Computed values

formula; symmetry; system; functional; remark; result; measured
Zn5In2S8; I-4m2; +1.6% uniaxial strain along [110], other dimensions held; hybrid DFT (HSE06); -; conduction-band effective mass 0.20 m_e; -
CaSe2O5; No. 15; -; DFT-PBEsol; -; harmonic average of the effective mass of holes over crystal directions 2.975 m_e; -
C28H24N2O4S4; P-1; at 0.5 GPa; r2SCAN+D3(BJ); without LO-TO splitting; highest optical phonon frequency at Γ 3232 cm-1; -
alpha-Bi2SeO5; No. 39; +4.5% biaxial strain in the (010) plane; r2SCAN+D3(BJ); -; "maximum first-shell bond length around selenium 1.720 Å; lattice strain Δd/d0 of the (010) planes -2.927 %"; -
Zr2Co3Ni; No. 166; -; DFT (r2SCAN); -; mean density of states in a window of roughly ±0.2 eV centred on EF 1.219 states/eV per atom; -
ZnInPSe; R3m; -; N12; -; "harmonic average of the effective mass of holes over crystal directions 0.212 m_e; isotropic shear modulus μ (Hill approximation) 31.56 GPa; E_VRH 81.51 GPa; second-order elastic constant C11 115.3 GPa; second-order elastic constant C12 44.07 GPa"; -
AgSnBi2Te4; No. 10; at 8 GPa; DFT (r2SCAN); -; V/N 28 Å3/atom; -
UO3; No. 191; -; HISS; -; "calculated smallest valence-to-conduction band gap at the same k-point 2.507 eV; median photon energy of the optical transitions 5.952 eV"; UO3 (P21): band gap = 2.17 eV (experimental value quoted from Idriss)
NbPt; No. 51; -; DFT (r2SCAN); -; calculated E_gap 0.0 eV; NbPt (phase not stated): band gap = 0 eV (a metal, no gap)
BaSr2S3; C2/m; -; rev-vdW-DF2; -; energy per atom referenced to the Immm atomic arrangement -4.053 meV atom⁻¹; -
ScBr2I; No. 12; -; DFT (r2SCAN); doubtful; conduction-band effective mass 1.47 m_e; -
Mn3Ga; No. 194; at 6 GPa; DFT-PBEsol; not the ground state; total magnetic moment per atom 0.7 μB per atom; Mn3Ga (D0_22, I4/mmm) at ambient pressure: saturation moment per atom = 0.1 μB
Ir3Pb4; No. 166; -; DFT-PBEsol; -; V/N 22 Å3/atom; -
TiSn2; No. 70; on the lattice of MoSn2; DFT (LDA); -; mean density of states in a window of roughly ±0.4 eV centred on EF 0.727 states/eV per atom; -
PtAuO2; P2/m; -2% uniaxial strain along [001]; DFT (r2SCAN); -; V/N 14 Å3/atom; -
NaUO3; Pm-3m; -; DFT (r2SCAN); -; enthalpy of formation -3.1 eV atom⁻¹; NaUO3 (Pnma): formation enthalpy = -1497.6 kJ/mol (298.15 K, solution calorimetry)
MnGa2; No. 123; -; SCAN; -; total magnetic moment per atom 0.7 μB per atom; -
Ga3Al5As8; No. 8; +2.25% uniaxial strain along [001]; DFT-PBEsol; -; "E_strain 3.782 meV atom⁻¹; tension-positive uniaxial stress 2.398 GPa"; -
L12 PtNi3; -; +2% biaxial strain in the (111) plane; DFT-PBEsol; -; V/N 12 Å3/atom; -
LaB6; No. 221; -; WC; -; calculated E_gap 0.0 eV; -
Ni7Pd9; I4/mmm; -; MACE-MPA-0 (machine-learned potential); -; "isotropic shear modulus μ (Hill approximation) 64.65 GPa; E_VRH 171.9 GPa; second-order elastic constant C11 227.8 GPa; second-order elastic constant C12 131.4 GPa; second-order elastic constant C13 149.3 GPa; second-order elastic constant C33 199.1 GPa"; -
Au2Se; No. 224; -; hybrid DFT (HSE06); -; calculated E_gap 2.7 eV; -
C2H6Hg; P21/c; +3.38% shear strain between [001] and [010]; r2SCAN+D3(BJ)-ATM; -; conduction-band effective mass 0.78 m_e; -
Sc3CoRh2Pt6; No. 12; -2.4% biaxial strain in the (001) plane; DFT-PBEsol; -; V/N 14 Å3/atom; -
Sr3Y2MoO9; P-3m1; -; GW (G0W0 from r2SCAN); -; calculated E_gap 3.5 eV; -
WIr2Co; No. 38; -; DFT (LDA); doubtful: it includes the strain energy of another functional's geometry; enthalpy of formation -0.3 eV atom⁻¹; -
Zn2LaAuTe4; No. 10; at 1 GPa; DFT (r2SCAN); doubtful: the cell's symmetry or starting geometry may have kept it from a lower structure; "maximum first-shell bond length around zinc 2.945 Å; relative volume variation -2.437 %"; -
Sc2Al3BN6; R3; -; hybrid DFT (HSE06); -; calculated E_gap 4.6 eV; -
monoclinic Cr5Te8; No. 12; -; DFT (LDA); -; "mean density of states in a window of roughly ±0.4 eV centred on EF 0.486 states/eV per atom; spin polarization around the Fermi energy 67.48 %; maximum site-projected spin moment 2.874 μ_B"; -
ReFe; Pmma; -; DFT-PBEsol; without LO-TO splitting; highest optical phonon frequency at Γ 273 cm-1; -
Fe6ZnGe; No. 123; -; PBEsol+DMFT; -; "largest lasting magnetic moment of any d shell in the paramagnetic regime 1.866 μ_B; largest equal-time local magnetic moment of any d shell 2.356 μ_B"; -
BaZnHgGa2; Imm2; -; hybrid DFT (HSE06); without LO-TO splitting; highest optical phonon frequency at Γ 173 cm-1; -